At the r2SCAN+D3(BJ) level, ZrTe$_2$ in R-3m shows a mean atomic volume of 31.9 A^3/atom.
According to DFT (PBEsol), Hf$_2$VN$_2$ in C2/m has a mean atomic volume of 12.3 A^3/atom.
At the DFT (PBEsol) level, Mg$_2$Pb$_2$SnS$_5$ in R-3m shows a mean atomic volume of 22.0 A^3/atom.
According to rVV10, HfSbTe$_4$ in C2/m has a mean atomic volume of 32.9 A^3/atom.
According to DFT (PBEsol), K$_4$Zn$_2$PbSn in Amm2 has a mean atomic volume of 34.8 A^3/atom.
According to r2SCAN meta-GGA, Pd$_5$Cd in P4/mmm has a mean atomic volume of 15.6 A^3/atom.
At the DFT (PBEsol) level, VRuCoGa in P4mm shows a mean atomic volume of 12.4 A^3/atom.
According to DFT (PBEsol), Cs$_2$SrMgBi$_2$ in P-4m2 has a mean atomic volume of 42.6 A^3/atom.
According to PET-OMat-S (machine-learned potential), delta-Pd$_2$Al$_3$ has a mean atomic volume of 16.3 A^3/atom.
At the HISS+SOC level, Cs$_3$Al$_2$GaBi$_3$H$_3$ in R3 shows a mean atomic volume of 29.9 A^3/atom.
According to DFT (PBEsol), NbMo4WCN5 in Pm has a mean atomic volume of 10.1 A^3/atom.
According to SevenNet-0 (machine-learned potential), BaMnAs$_2$O$_8$ in C2/m (remark: not the ground state) has a mean atomic volume of 14.9 A^3/atom.
At the HSE06 hybrid DFT level, Ag$_4$Au$_4$Al in Cm shows a mean atomic volume of 17.3 A^3/atom.
According to DFT (PBEsol), SrAgIn in P-62m has a mean atomic volume of 26.1 A^3/atom.
At the DFT (PBEsol) level, Mg$_2$ZnO$_3$ in C2/c shows a mean atomic volume of 9.5 A^3/atom.
According to r2SCAN meta-GGA, Co$_3$Cu in Pmmn has a mean atomic volume of 10.9 A^3/atom.
In experiments on Rh2MoO6 (P42/mnm), the volume is 10.68 Å³/atom (diffraction). According to r2SCAN meta-GGA, Rh$_2$MoO$_6$ in P4$_2$/mnm has a mean atomic volume of 10.7 A^3/atom.
At the r2SCAN meta-GGA level, HfZr$_3$Ti$_2$Ni$_2$ in I4mm shows a mean atomic volume of 18.0 A^3/atom.
According to r2SCAN+D3(BJ), Li$_2$IrBr$_6$ in R-3 has a mean atomic volume of 24.1 A^3/atom.
At the DFT (PBEsol) level, Y$_2$ScInN$_4$ in Pmm2 shows a mean atomic volume of 13.2 A^3/atom.
Experiment gives Tl3AsSe3 (R3m) a volume of 28.50 Å³/atom (diffraction). According to DFT (PBEsol), Tl$_3$AsSe$_3$ in R3m has a mean atomic volume of 27.8 A^3/atom.
At the rVV10 level, Hf$_4$ZrSe$_8$Te$_2$ in Cm shows a mean atomic volume of 27.0 A^3/atom.
At the PET-MAD-S 1.6 (machine-learned potential) level, Ag$_4$Cu$_3$ in I4/mmm shows a mean atomic volume of 14.8 A^3/atom.
At the SOGGA level, Pd$_2$Cu$_2$Ag$_3$ in Cm shows a mean atomic volume of 14.4 A^3/atom.